DFT results

r2SCAN+rVV10 gives intermetallic BaNi in R-3m a formation enthalpy of 0.04 eV/atom.

r2SCAN predicts that a configurationally random alloy of Zr5Ag0.214Al0.786Sb3 in P6_3/mcm has a formation enthalpy of -0.78 eV/atom.

r2SCAN gives a configurationally random alloy of Ti0.7Mn2.3AlC in Pm-3m a formation enthalpy of -0.28 eV/atom.

r2SCAN predicts that BaCu(SeO3)2 in Pmn21 has a formation enthalpy of -1.43 eV/atom.

r2SCAN gives β-BaMo2TeO9 a formation enthalpy of -2.15 eV/atom.

r2SCAN gives LaLuO3 (lanthanum lutetium oxide) in Pnma a formation enthalpy of -3.78 eV/atom.

r2SCAN gives Mg8ZnN6 (magnesium zinc nitride) in P6_3/mcm a formation enthalpy of -0.79 eV/atom.

r2SCAN+U predicts that a configurationally random alloy of CaV0.375Ti0.625O3 in Pnma has a formation enthalpy of -3.26 eV/atom.

r2SCAN gives a random alloy of Y1.5Lu0.5O3 in Ia-3 a formation enthalpy of -3.87 eV/atom.

r2SCAN gives a configurationally random alloy of YBiIr2O7 in Fd-3m a formation enthalpy of -1.71 eV/atom.

r2SCAN+rVV10 gives In3AsTe3 in Cm a formation enthalpy of -0.39 eV/atom.

r2SCAN predicts that a random alloy of MgGe0.25Si0.75As2 in I-42d has a formation enthalpy of -0.41 eV/atom.

r2SCAN predicts that V9S8 (vanadium sulfide) in P1 has a formation enthalpy of -1.10 eV/atom.

r2SCAN+rVV10 gives matlockite-type CaIF a formation enthalpy of -3.09 eV/atom.

r2SCAN predicts that PtF4 (platinum fluoride) in Fdd2 has a formation enthalpy of -1.44 eV/atom. When it is measured, the formation enthalpy is -681.2 kJ/mol, or -1.412 eV per atom (at 298 K, by solution calorimetry).

r2SCAN predicts that hexagonal ZrO in P-62m has a formation enthalpy of -2.90 eV/atom.

r2SCAN+rVV10 predicts that CdZn3Se4 in P-4m2 has a formation enthalpy of -0.79 eV/atom.

r2SCAN+rVV10 predicts that a configurationally random alloy of Pb0.743Ba0.257Te in Fm-3m has a formation enthalpy of -0.88 eV/atom.

r2SCAN+U predicts that Y5Mo2O12 (yttrium molybdenum oxide) in C2 has a formation enthalpy of -3.35 eV/atom.

r2SCAN gives a configurationally random alloy of Ba5Nb1.5Ta2.5O15 in P-3m1 a formation enthalpy of -3.28 eV/atom.

r2SCAN+rVV10 predicts that a random alloy of Hf0.733Ti0.267S3 in P21/m has a formation enthalpy of -1.33 eV/atom.

r2SCAN+rVV10 predicts that a configurationally random alloy of Mo(S0.7425Te0.2575)2 in R3m has a formation enthalpy of -0.79 eV/atom.

r2SCAN+rVV10 gives a configurationally random alloy of As2S2.688Se0.312 in P2_1/c a formation enthalpy of -0.17 eV/atom.

r2SCAN predicts that Bi4V2O11 (bismuth vanadium oxide) in Cm has a formation enthalpy of -1.87 eV/atom.